Calculated properties

NiCl2 [Fm-3m] | vdW-DF-cx | V/N: 18.2 Å3/atom [measured: NiCl2 (R-3m): volume 20.31 Å³/atom (diffraction)]
AlGa2O6Sc [No. 8], +1.5% biaxial strain in the (100) plane | DFT-PBE | E(ε) − E(0): 1.810 meV/atom | half-trace of the in-plane stress tensor (compression negative): 1.388 GPa
HgS2Zn [No. 156] | PET-OMAD-S+D3(BJ) (machine-learned potential) | lowest ω_opt(Γ) (< 0 if imaginary): 35.43 cm^-1
InAl2P2N [P3m1] | DFT-PBE | V/N: 19.1 Å3/atom
PbSe5Zn4 [No. 160] | DFT-PBEsol | ΔHf: -0.55 eV/atom
HgO2Zn [No. 160] | DFT (LDA) (remark: without LO-TO splitting) | highest phonon wavenumber at q = 0 (without LO–TO splitting): 589 cm^-1
HfP2Zn [No. 160] | DFT-PBE | lattice constant a: 4.059 angstrom | c-axis length: 19.35 angstrom | crystal density: 5.519 g/cc | mean nearest-neighbour distance: 2.440 angstrom | d_min(Hf–first shell): 2.435 angstrom | maximum distance from Hf to its first-shell neighbors: 2.537 angstrom
NbP [No. 109], -1.5% biaxial strain in the (110) plane | DFT-PBEsol | lattice constant a: 3.304 angstrom | c-axis length: 11.13 angstrom | crystal density: 6.773 g/cc | mean nearest-neighbour distance: 2.484 angstrom | d_min(P–first shell): 2.484 angstrom | maximum distance from P to its first-shell neighbors: 2.531 angstrom [measured: unstrained NbP (NbP type, room-temperature phase, I41md): a = 3.325, c = 11.38 Å; unstrained NbP (tetragonal, I41md): density 6.5 g/cm³ (298 K)]
Al3N8Sc5 [No. 166] | DFT-PBEsol | ΔHf: -1.76 eV/atom
NaLiBa2As2 [P-62m], +3% biaxial strain in the (10-10) plane | DFT-PBE | electron effective mass: 0.16 m_e
Fe3Mn [No. 221], +1.5% biaxial strain in the (001) plane, other dimensions held | DFT-PBEsol (remark: doubtful; without LO-TO splitting) | highest phonon wavenumber at q = 0 (without LO–TO splitting): 190 cm^-1
MoSe4W, free-standing 2D crystal, +2% biaxial strain in its plane | GFN1-xTB (tight binding) | electron effective mass: 0.52 m_e
Ga3InO6 [No. 8] | DFT-PBE | d_min(O–first shell): 1.874 angstrom | maximum distance from O to its first-shell neighbors: 2.173 angstrom
FeMnNiPt [No. 47], +3% uniaxial strain along [100] | DFT-PBE | net magnetization: 1.75 Bohr magnetons per atom
CoPt [Pm-3m] | SevenNet-l3i5 (machine-learned potential) | ΔHf: 0.00 eV/atom [measured: CoPt (P4/mmm): formation enthalpy -25 kJ/mol (thermochemical compilation)]
HfO8Si2Zr [No. 119], +1.5% biaxial strain in the (001) plane | optB88-vdW | E(ε) − E(0): 5.691 meV/atom | half-trace of the in-plane stress tensor (compression negative): 5.380 GPa
AlTi [No. 187] | PET-OMat-S (machine-learned potential) | ΔHf: -0.26 eV/atom [measured: AlTi (P4/mmm): formation enthalpy -75.32 kJ/mol]
brunogeierite (Fe2GeO4) | DFT (r2SCAN) | net magnetization: 1.14 Bohr magnetons per atom
In3Sn [No. 65], +1.5% biaxial strain in the (010) plane | revPBE | computed bandgap energy: 0.00 eV [measured: unstrained In3Sn (I4/mmm): band gap 0 eV (a metal, no gap)]
OSn [No. 225] | rev-vdW-DF2 | relative energy vs. the Cmce polymorph: 307.4 meV/atom
In4GaAs5 [R3m] | MACE-MPA-0 (machine-learned potential) | stiffness matrix element C44: 19.03 GPa
NbSe2, sheet, +1.2% uniaxial strain in its plane, at right angles to a shortest lattice vector | DFT-PBEsol | mean nearest-neighbour distance: 2.585 angstrom | separation of the outermost nuclei along the surface normal: 3.332 angstrom | d_min(Nb–first shell): 2.585 angstrom | maximum distance from Nb to its first-shell neighbors: 2.595 angstrom | lateral strain ε_lat (in-plane): -0.423 %
WO3 [P-421m] | WC | computed bandgap energy: 0.89 eV [measured: WO3 (phase not stated): band gap 2.6 eV (direct)]
AlGaN2 [No. 156], +3% uniaxial strain along [0001], other dimensions held | DFT-PBEsol | lowest ω_opt(Γ) (< 0 if imaginary): 180.3 cm^-1 | mean clamped-ion dielectric constant: 5.258 | mean long-wavelength refractive index: 2.293 | birefringence Δn (ne − no): 0.065 [measured: Al0.5Ga0.5N (alloy, P63mc): electronic permittivity 4.4 (film, in the basal plane, infrared ellipsometry)]
P4Zn [No. 92], -1.2% uniaxial strain along [100] | DFT-PBEsol | mh* (harmonic average over directions): 0.542 m_e | E(ε) − E(0): 0.769 meV/atom | uniaxial stress σ (positive in tension): -1.074 GPa
N2NbZr [No. 123], -3% biaxial strain in the (001) plane | revPBE | average DOS within approximately ±0.2 eV of the Fermi level: 0.404 states/eV per atom | ⟨vF⟩: 8.720 10⁵ m/s | E(ε) − E(0): 45.81 meV/atom | half-trace of the in-plane stress tensor (compression negative): -22.79 GPa
RuCoNiSi6 [I4mm], at 6 GPa | DFT-PBEsol | average DOS within approximately ±0.2 eV of the Fermi level: 0.337 states/eV per atom
GaN [No. 194], at 6 GPa | DFT (LDA) | V/N: 12.9 Å3/atom [measured: GaN (P63mc) at ambient pressure: volume 11.52 Å³/atom (diffraction)]
Pb3Y [No. 221] | DFT (r2SCAN) | V/N: 28.7 Å3/atom [measured: volume 28.05 Å³/atom (diffraction)]
body-centered cubic Mo | DFT-PBE | bulk modulus: 261 GPa [measured: bulk modulus 272.5 GPa (298 K, isothermal)]
O4SiSn [No. 4], at 4.5 GPa | DFT-PBE | lattice constant a: 4.915 angstrom | b: 4.221 angstrom | c-axis length: 7.711 angstrom | crystal density: 4.377 g/cc | mean nearest-neighbour distance: 1.750 angstrom | d_min(Si–first shell): 1.623 angstrom
HfO4Zr [No. 65] | HSE06@PBE | computed bandgap energy: 5.67 eV